Computed values

| Crystal | Space group | Method | Average volume per atom [Å³ per atom] | measured |
|---|---|---|---|---|
| tetragonal Ir₂Si₂Sr | I4/mmm | r2SCAN meta-GGA | 18 | - |
| CaNi6InN2 | Fm-3m | r2SCAN meta-GGA | 12 | - |
| SrSiP2 | I-42d | r2SCAN meta-GGA | 23 | - |
| tetragonal ferrous chromite | - | r2SCAN+U | 11 | FeCr2O4 (Fd-3m): volume 10.50 Å³/atom (diffraction) |
| rhombohedral Al₂CsF₁₅Ti₂ | R3̄c | r2SCAN meta-GGA | 14 | - |
| Th2Zn17-type Fe₁₇Y₂ | - | r2SCAN meta-GGA | 14 | - |
| trigonal CO₂Zr₆ | P3̄1m | r2SCAN meta-GGA | 16 | - |
| hexagonal BeCNRe | P6₃mc | r2SCAN meta-GGA | 9 | - |
| tetragonal Al₄OsRe₃Si₄ | P4mm | r2SCAN meta-GGA | 13 | - |
| (CO2)2(SO3) | P21 | r2SCAN+rVV10 | 14 | - |
| rhombohedral AlCuLa₂O₆ | R3̄ | r2SCAN meta-GGA | 11 | - |
| hexagonal Ge₂Mn₃Sn | P6/mmm | r2SCAN meta-GGA | 17 | - |